Experimentally, AlPO4 (P3221) has a volume of 12.88 Å³/atom (298 K, diffraction).
Task: estimate the PBE result for aluminum phosphate (space group I-4).
Answer: cell volume per atom 16 Å³ per atom

Measurements on AlCu (C2/m) find a formation enthalpy of -9.8 kcal/mol, or -0.212 eV/atom (298 K).
Q: What does LDA give for AlCu (space group P-6m2)?
A: The formation energy per atom is -0.1 eV per atom.

Q: What does PBE give for Ge (space group I4/mmm) (started as Immm) (remark: doubtful: it includes the strain energy of another functional's geometry)?
A: The ΔE vs. the cubic diamond phase is 307.5 meV/atom.

As measured, NaBiS2 (alloy, Fm-3m) has a band gap of 1.4 eV (nanostructure, optical absorption).
Task: estimate the PBE+D3 result for sodium bismuth sulfide (space group R-3m) (under 3 GPa).
Answer: theoretical energy band gap 1.4 eV

Q: What does PBE give for PtNi3Si4 (space group Pmc21) (+1% uniaxial strain along [100])?
A: The longest Ni–neighbour distance in the first coordination sphere is 2.819 angstrom and the average transverse strain is -0.381 %.

Q: What does RPBE+D3 give for CuPt-ordered Ga₀.₅Al₀.₅As?
A: The cell volume per atom is 23 Å³ per atom.

Q: What does PBE+D3(BJ) give for BiSb₃Te₆ (space group R3m) ((0001) biaxial strain, ε = -1%)?
A: The perpendicular strain ε_⊥ along the (0001) normal is 1.086 %.

In the lab, Se (grey (trigonal), P3121) shows a band gap of 1.8 eV.
Task: estimate the PBE+D3(BJ) result for selenium (space group C2/m).
Answer: theoretical energy band gap 0.0 eV

Task: estimate the HSE06 result for ordered MgSn₀.₅Ge₀.₅O₃ (space group R3) (fixed Mg₂TiGeO₆ cell).
Answer: theoretical energy band gap 5.1 eV

Task: estimate the MACE-MPA-0 (machine-learned potential) result for TiOSe (space group F-43m) (fixed ZrOSe cell) (remark: without LO-TO splitting).
Answer: top zone-centre optical mode 233 1/cm

Task: estimate the SevenNet-l3i5 (machine-learned potential) result for Ti₃Nb₃Al₂C₄ (space group P3m1).
Answer: elastic constant C44 78.75 GPa, Poisson's ratio (Hill) 0.293, polycrystalline longitudinal elastic wave velocity v_l 7.345 km s⁻¹, transverse acoustic velocity v_T in polycrystalline form 3.974 km s⁻¹ and Θ_D (elastic) 558.3 K

Experiment gives unstrained TiRu (B2, Pm-3m) a band gap of 0 eV (a metal, no gap).
Task: estimate the r2SCAN result for B2 TiRu ((110) biaxial strain, ε = -1.6%).
Answer: theoretical energy band gap 0.0 eV